Simulation summary

formula & space group & case & theory & remark & result & expt. \\
\hline
BaTiO3 & Amm2 & - & DFT (PBEsol) & without LO-TO splitting & highest zone-center phonon 520 cm⁻¹ & highest zone-centre phonon = 532 cm⁻¹ (Raman scattering) \\
InGa3Al2N6 & #6 & - & DFT (PBEsol) & doubtful & hole mass (harmonic mean over directions) 0.507 m_e & - \\
CdI2-type CoBr2 & - & - & rev-vdW-DF2 & without LO-TO splitting & highest zone-center phonon 187 cm⁻¹ & - \\
PbTiO3 & #38 & -3% (100) biaxial strain & PBE0 & - & computed smallest direct gap 4.070 eV & - \\
LuAlTa2Se8 & #8 & - & DFT (PBE) & - & volume 26.8 Å³ per atom & - \\
In4Ga4SSe7 & #6 & uniaxial strain ∥ [010]: +2.4%, transverse dimensions constant & r2SCAN+D3(BJ) & - & electron effective mass 0.14 electron masses & - \\
Cu2InAlO4 & #164 & +3% (10-10) biaxial strain & DFT (PBEsol) & - & computed band gap 0.41 eV & - \\
ScHfNi4 & #216 & - & PET-OMat-S (machine-learned potential) & - & formation energy -0.50 eV per atom & - \\
YInN2 & #11 & - & DFT-LDA & - & hole mass (harmonic mean over directions) 0.760 m_e & - \\
Mn2Co2PdNi3 & #25 & - & LDA (VWN) & - & density of states within about 0.2 eV of the Fermi level 1.373 states/eV per atom; spin polarisation near the Fermi level 25.38 %; largest spin moment on one atom 3.060 μB & - \\
beta-Ge3N4 & P63/m & +1.2% biaxial strain in the (0001) plane & WC & doubtful & hole mass (harmonic mean over directions) 3.428 m_e & - \\
SiSeBr2 & #12 & - & DFT-LDA & - & density of states within about 0.2 eV of the Fermi level 0.278 states/eV per atom & - \\